Computed values

We ran rVV10 on ZrMoTe$_{4}$ (P2/m) and found that its average volume per atom is 28.3 A^3/atom.
We ran rev-vdW-DF2 on WMo$_{3}$Se$_{8}$ (Pmm2) and found that its direction-averaged hole mass m$_{h}$ (harmonic mean) is 0.979 m₀.
When WMo$_{3}$S$_{6}$Se$_{2}$ (Pm) is calculated with PBE+D3(BJ), the average volume per atom is 17.9 A^3/atom.
When Ge$_{2}$SiN$_{4}$ (Cc) ((001) plane strained biaxially by -1.5%) is calculated with PET-OMat-S (machine-learned potential), the energy relative to the unstrained structure is 6.874 meV per atom and the average of the two in-plane principal stresses (tension taken as positive) is -6.834 GPa.
We ran PET-OMAD-S (machine-learned potential) on Sc7GaN8 (Cmmm) and found that its average volume per atom is 10.9 A^3/atom.
When α-quartz SiO$_{2}$ (external pressure of 10 GPa) is calculated with Vashishta (force field), the average volume per atom is 10.3 A^3/atom. As measured, SiO2 (P3221) at ambient pressure has a volume of 13.03 Å³/atom (diffraction).
We ran HSE06 on InS (P6$_{3}$/mmc) (cell parameters taken from InSe) and found that its calculated band gap is 1.07 eV. In experiments on unstrained InS (Pnnm), the band gap is 1.9 eV (single crystal, 300 K, optical measurements).
We ran MACE-MPA-0 (machine-learned potential) on FeCoB (Pbcm) (uniaxial strain ∥ [001]: +1.5%) and found that its average volume per atom is 8.8 A^3/atom.
We ran PBEsol on IrCoCuAl (F$\bar{4}$3m) and found that its N(E) within ~0.2 eV of E$_{F}$ is 1.039 states/eV per atom, its avg. Fermi velocity v$_{F}$ is 2.726 10⁵ m/s, its spin polarization near E$_{F}$ is -60.45 %, its largest on-site spin moment is 0.875 Bohr magnetons, its isotropically averaged Drude plasma energy is 4.960 eV and its ρ × λ (directional average) is 8.074 10⁻¹⁶ Ω m².
We ran PBE on ZnO (F$\bar{4}$3m) (remark: without LO-TO splitting) and found that its highest phonon wavenumber at q = 0 (without LO–TO splitting) is 361 cm^-1. Experimentally, ZnO (P63mc) has a highest zone-centre phonon of 551.7 cm⁻¹ (single crystal, 10 K, inelastic neutron scattering).
When La3In4Cl (I4/mcm) (-4.5% biaxial strain in the (100) plane) is calculated with PBEsol, the average volume per atom is 25.4 A^3/atom.
We ran PBE on MoCo (P4/mmm) and found that its lattice parameter a is 2.642 Å, its c-axis length is 11.49 Å, its theoretical density is 9.626 g/cc, its mean distance to the closest neighbouring atom is 2.538 Å and its minimum nearest-neighbour distance for Mo is 2.613 Å.
When SnMgGe$_{2}$N$_{4}$ (Cm) ((001) plane strained biaxially by +2.4%) is calculated with PBEsol, the average of the two in-plane principal stresses (tension taken as positive) is 4.731 GPa.
When In (C2/m) is calculated with PBE, the average volume per atom is 27.8 A^3/atom. When In (I4/mmm) is measured, the volume is 26.14 Å³/atom (diffraction).
We ran PET-OMAD-S (machine-learned potential) on NbWCO (P3m1) (remark: without LO-TO splitting) and found that its highest phonon wavenumber at q = 0 (without LO–TO splitting) is 755 cm^-1.
When TaNb2C3 (P-3m1) is calculated with PBE, the average volume per atom is 11.3 A^3/atom.
When Hf$_{3}$W$_{3}$Sb$_{2}$ (R32) (cell parameters taken from Ti$_{3}$W$_{3}$Sb$_{2}$) is calculated with PBEsol, the N(E) within ~0.2 eV of E$_{F}$ is 0.390 states/eV per atom.
We ran PBE+D3(BJ) on W$_{3}$MoSe$_{8}$ (Pmm2) (uniaxial strain ∥ [010]: +3.6%) (remark: doubtful) and found that its CBM effective mass is 0.75 m₀.
We ran LDA on CeOSe (F-43m) and found that its E$_{form}$ is -1.97 eV/atom.
We ran PBEsol on LiFeNb$_{2}$O$_{6}$ (Pmm2) (external pressure of 8 GPa) and found that its average volume per atom is 10.6 A^3/atom.
When Sn$_{4}$S$_{5}$Se$_{3}$ (Cm) is calculated with r²SCAN (remark: doubtful: it includes the strain energy of another functional's geometry), the E$_{form}$ is -0.46 eV/atom.
When Fe$_{4}$WTeO$_{12}$ (Cmmm) (cell parameters taken from Fe$_{4}$TeSeO$_{12}$) is calculated with PBEsol, the mean distance to the closest neighbouring atom is 1.873 Å and the average W-site bond length (6 nearest neighbors) is 1.920 Å.
When Ti (P6/mmm) is calculated with r²SCAN, the wavenumber of the lowest-lying optical phonon at the Brillouin zone centre (negative if imaginary) is 153.0 cm^-1.
When Hf$_{5}$ZrN$_{6}$ (P2/m) is calculated with r²SCAN, the average volume per atom is 11.6 A^3/atom.
When LaPtBi (F$\bar{4}$3m) (cell parameters taken from DyPtBi) is calculated with PBEsol, the mean distance to the closest neighbouring atom is 2.885 Å and the average La-site bond length (4 nearest neighbors) is 2.885 Å.
When Al$_{3}$GaP$_{4}$ (P$\bar{4}$3m) (+1.6% equibiaxial strain in (111), other strain components zero) is calculated with GW (G₀W₀@PBEsol), the calculated E$_{g}$^dir is 2.157 eV.
When Zr$_{4}$Al$_{2}$CN (P$\bar{3}$m1) is calculated with SevenNet-l3i5 (machine-learned potential), the E$_{form}$ is -0.90 eV/atom.
We ran SevenNet-0 (machine-learned potential) on In$_{2}$PSb (P4/mmm) and found that its wavenumber of the lowest-lying optical phonon at the Brillouin zone centre (negative if imaginary) is -88.04 cm^-1.
We ran HSE06@PBE on SrAl$_{2}$SnO$_{6}$ (R32) and found that its calculated band gap is 2.07 eV.
When Ge2Si3O10 (C2) is calculated with r²SCAN, the average volume per atom is 22.6 A^3/atom.
When wurtzite ZnS is calculated with PBE+D3(BJ), the average volume per atom is 19.6 A^3/atom. As measured, it has a volume of 19.81 Å³/atom (diffraction).
When Zn3SiO5 (P4/nmm) (-0.5% biaxial strain in the (001) plane) is calculated with rigid-ion Morse (force field), the energy relative to the unstrained structure is 0.341 meV per atom and the average of the two in-plane principal stresses (tension taken as positive) is -1.060 GPa.